Calculated properties

TiVC2 (R-3m), +2.25% shear strain between [1-100] and [0001]; DFT (PBE); density of electronic states g(E) within roughly 0.2 eV on either side of the Fermi level: 0.425 states/eV per atom; mean magnitude of the group velocity on the Fermi surface: 4.009 10⁵ m/s; energy relative to the unstrained structure: 3.194 meV atom⁻¹; shear stress component: 4.847 GPa
MoPt2-type VPt2 (Immm), -1.2% biaxial strain in the (100) plane; DFT (PBE); V/N: 14.5 Å³ per atom [experiment: unstrained VPt2 (Immm): volume = 14.39 Å³/atom (diffraction)]
fcc Rh; DFT (PBEsol); V/N: 13.5 Å³ per atom [experiment: volume = 13.75 Å³/atom (diffraction)]
Pb₂CuCdO₄ (P4/mmm), under 3 GPa; r2SCAN+SOC; computed bandgap energy: 0.00 eV
B2PN (P-4m2), -2.4% biaxial strain in the (001) plane; DFT (PBEsol); lattice strain perpendicular to the (001) planes: 1.125 %
MoSeTe (P3m1); DFT (LDA) (remark: doubtful: the gap is so narrow that the bands may be crossed or inverted); computed minimum direct band gap: 0.825 eV
GaAlAsBi (I2₁2₁2₁); DFT (PBEsol); V/N: 26.9 Å³ per atom
HfTaC₂ (P2/m), chemically ordered, P2/m; DFT (r2SCAN); formation energy per atom: -1.00 eV per atom
Fe₂MnPtB₄ (Pm); DFT (PBEsol); mass density: 9.856 g/cm3; nearest-neighbor distance averaged over all atoms: 1.973 Å; unit cell dimension a: 4.003 Å; b: 3.024 Å; lattice parameter c: 5.638 Å; angle between the a and c axes of the conventional cell: 91.74 deg
MoH (P4₂/mmc); DFT (PBE); mass density: 8.473 g/cm3; nearest-neighbor distance averaged over all atoms: 1.835 Å; unit cell dimension a: 2.958 Å; lattice parameter c: 4.344 Å; average Mo-site bond length (4 nearest neighbors): 1.835 Å
ordered Sn₁.₅Ge₁.₅N₄ (Pm), under biaxial strain of +0.75% in the (001) plane; DFT (PBEsol); computed minimum direct band gap: 0.744 eV
PbCaSb₄O₁₂ (P3̄1m), uniaxial strain ∥ [11̄00]: +2%, transverse dimensions constant; PET-MAD-S 1.6 (machine-learned potential); energy relative to the unstrained structure: 4.153 meV atom⁻¹; uniaxial stress σ (positive in tension): 4.680 GPa